First-principles data

We ran SevenNet-l3i5 (machine-learned potential) on Sc2FeCuCo4C2 (#139) (under an applied pressure of 2 GPa) (remark: without LO-TO splitting) and found that its highest Γ-point phonon frequency is 624 cm-1.

When ScHf3Nb2 (#189) is calculated with MACE-MPA-0 (machine-learned potential), the V/N is 20.9 A^3/atom.

When Pd3Ag3Sn2 (P-6m2) is calculated with SevenNet-l3i5 (machine-learned potential), the minimum optical phonon frequency ω_min at the Γ point (imaginary modes negative) is 33.71 cm-1.

We ran PET-MAD-S 1.6+D3(BJ) (machine-learned potential) on Na2PtIBr5 (#1) and found that its isotropic shear modulus μ (Hill approximation) is 8.76 GPa, its Young's modulus (Voigt–Reuss–Hill average) is 22.68 GPa, its ω_max(Γ) of the simulation cell is 220.3 cm-1, its mixing enthalpy with respect to R-3 Na2PtI6 and R-3 Na2PtBr6 is 4.964 meV atom⁻¹ and its Poisson's ratio νH in the Hill approximation is 0.295.

When Ba2SrB2O6 (#166) is calculated with LDA, the formation energy is -3.11 eV atom⁻¹.

When AlB3N4 (#8) is calculated with PBEsol on HSE06 bands + SOC (remark: doubtful), the spherically averaged electron mobility μn (300 K) is 55.80 cm²/Vs and the average electron mobility perpendicular to the stress at 300 K is 51.41 cm²/Vs.

When SrAl2O4 (#62) is calculated with PBEsol (remark: without LO-TO splitting), the highest Γ-point phonon frequency is 749 cm-1.

When BaPt2Li4 (#139) is calculated with MACE-MPA-0 (machine-learned potential) (remark: doubtful: the cell is unstable against strain in DFT), the stiffness matrix element C44 is 11.76 GPa and the Poisson's ratio νH in the Hill approximation is 0.406.

When Al5P2As2Sb (#119) (lattice fixed to that of Ga5P2As2Sb) is calculated with rSCAN, the computed Eg^dir is 1.260 eV.

We ran vdW-DF-C09 on IrSF (#156) and found that its hole effective mass (harmonic mean over directions) is 0.648 m0, its isotropic shear modulus μ (Hill approximation) is 43.68 GPa, its Young's modulus (Voigt–Reuss–Hill average) is 111.3 GPa, its stiffness matrix element C11 is 234.2 GPa and its stiffness matrix element C12 is 79.18 GPa.

When BaBi2Al2O7 (#155) is calculated with PBEsol, the V/N is 17.6 A^3/atom.

We ran GFN1-xTB (tight binding) on hexagonal close-packed Ru and found that its minimum optical phonon frequency ω_min at the Γ point (imaginary modes negative) is 157.3 cm-1.

We ran PBEsol on Ca2Pd (#140) and found that its ρ is 3.929 g/cm3, its nearest-neighbor distance averaged over all atoms is 3.047 Å, its a is 7.142 Å, its lattice parameter c is 6.184 Å and its average Pd-site bond length (10 nearest neighbors) is 3.056 Å.

When GdVO4 (#125) is calculated with MGGAC, the magnetic moment is 1.17 μ_B/atom.

We ran SevenNet-0 (machine-learned potential) on MgYPdAg (#216) and found that its V/N is 20.5 A^3/atom.

When Zn4HgTe5 (#160) (lattice fixed to that of Cd4HgTe5) is calculated with r2SCAN (remark: without LO-TO splitting), the highest Γ-point phonon frequency is 160 cm-1.

When AlBAs2 (#160) (under an applied pressure of 15 GPa) is calculated with CHGNet 0.3.0 (machine-learned potential), the minimum optical phonon frequency ω_min at the Γ point (imaginary modes negative) is -33.12 cm-1.

We ran HSE06 on Ca3S2Se (#164) and found that its computed Eg^dir is 3.956 eV.

We ran r2SCAN on ScSi2NbO8 (#119) and found that its computed Eg^dir is 3.508 eV.

When Nb4InC2P (#187) is calculated with PBEsol, the isotropic shear modulus μ (Hill approximation) is 114.6 GPa, the Young's modulus (Voigt–Reuss–Hill average) is 287.1 GPa, the stiffness matrix element C11 is 325.8 GPa, the stiffness matrix element C12 is 87.24 GPa, the stiffness matrix element C13 is 151.3 GPa and the stiffness matrix element C33 is 311.8 GPa.

When MoIr3 (P63/mmc) (+1.5% biaxial strain in the (0001) plane, other dimensions held) is calculated with PET-OMat-S (machine-learned potential) (remark: without LO-TO splitting), the highest Γ-point phonon frequency is 196 cm-1.

We ran TM on HfTi2SiC4 (P3m1) (+0.8% biaxial strain in the (0001) plane) and found that its V/N is 13.0 A^3/atom.

Experiment gives unstrained SnS (Pnma) a volume of 24.54 Å³/atom (diffraction). We ran PBEsol on herzenbergite (SnS) (+2% strain applied along the [001] axis) (remark: doubtful: it relaxed to a cell whose proportions differ from the given one's by over 8%) and found that its V/N is 23.7 A^3/atom.

We ran HSE06 on LiCaCoH6 (#216) and found that its computed Eg^dir is 4.515 eV.

When Cu2HgPbS4 (I-42m) is calculated with SevenNet-0 (machine-learned potential), the V/N is 22.9 A^3/atom.

When BaGa (R-3m) (+1.5% uniaxial strain along [11-20]) is calculated with PET-OMat-S (machine-learned potential) (remark: without LO-TO splitting), the highest Γ-point phonon frequency is 191 cm-1.

We ran HSE06 on Na4GaI3Cl2 (#8) and found that its computed band gap is 4.15 eV.

We ran HSE06 on Hf2NiGa3 (R-3m) and found that its D(E) averaged from about 0.4 eV below to about 0.4 eV above EF is 0.529 states/eV per atom.

We ran HSE06 on MgYZn2Ga (I-4m2) and found that its D(E) averaged from about 0.2 eV below to about 0.2 eV above EF is 0.408 states/eV per atom.

When YZrIn (#194) (lattice fixed to that of ScZrIn) is calculated with r2SCAN, the D(E) averaged from about 0.2 eV below to about 0.2 eV above EF is 1.236 states/eV per atom, the intraband plasma frequency ωp (isotropic average) is 3.752 eV, the in-plane Drude plasma frequency is 2.881 eV, the c-axis Drude plasma frequency is 5.061 eV, the direction-averaged resistivity scaling figure of merit (ρ0λ) is 11.71 10⁻¹⁶ Ω m² and the (ρλ)_ab is 18.31 10⁻¹⁶ Ω m².

We ran PET-OMAD-S (machine-learned potential) on Tl2Ga2AlSb5 (R3m) and found that its minimum optical phonon frequency ω_min at the Γ point (imaginary modes negative) is 18.97 cm-1.

When MnNi3Ga2 (P-3m1) (+1.5% biaxial strain in the (0001) plane) is calculated with HSE06, the magnetic moment is 1.00 μ_B/atom.